Simulation summary

NaYF4 in R-3m, at 7.5 GPa by GGA-PBE → V/N 13 Å^3/atom
AgGaTe2 in I-42d by MACE-MPA-0 (machine-learned potential) → V/N 32 Å^3/atom [experimental value: volume = 29.51 Å³/atom (diffraction)]
In5AlN6 in P3m1, biaxial ε∥ = +1.5%, (0001) plane by PBEsol+D3 → V/N 15 Å^3/atom
Sr2ScTaO6 in C2/c, biaxial ε∥ = +1.5%, (001) plane by MACE-MPA-0 (machine-learned potential) → V/N 14 Å^3/atom
Cs2ZrPAs in Immm by SevenNet-l3i5 (machine-learned potential) (remark: doubtful: it relaxed to a cell whose proportions differ from the given one's by over 8%) → V/N 44 Å^3/atom
HfTiO4 in I-4m2, under uniaxial strain of +2% in the [001] direction by MACE-MPA-0 (machine-learned potential) → V/N 13 Å^3/atom
ferroelectric LiNbO3 in R3c, under uniaxial strain of -3% in the [11-20] direction by PET-MAD-S 1.6+D3(BJ) (machine-learned potential) → V/N 10 Å^3/atom [experimental value: unstrained LiNbO3 (R3c): volume = 10.62 Å³/atom (300 K, diffraction)]
Si3Ge5 in Cm by PET-OMAD-S (machine-learned potential) → V/N 22 Å^3/atom
In2Cu in I4/mcm, at 20 GPa by GGA-PBEsol → V/N 16 Å^3/atom
RuCu2Al6 in I4/mmm by PET-OMAD-S (machine-learned potential) → V/N 16 Å^3/atom
LuScTa2O8 in Cm, -1% uniaxial strain along [100] by r²SCAN → V/N 14 Å^3/atom
Si5GeN8 in Pm, +1.5% uniaxial strain along [100] by PET-MAD-S 1.6 (machine-learned potential) → V/N 11 Å^3/atom
ZrSiC2 in R3m by r²SCAN → V/N 13 Å^3/atom
MgCuAl4O8 in F-43m by GGA-PBEsol → V/N 9 Å^3/atom
WTaSi2 in P-6m2 by LDA → V/N 15 Å^3/atom
InBP2 in P3m1 by revPBE → V/N 19 Å^3/atom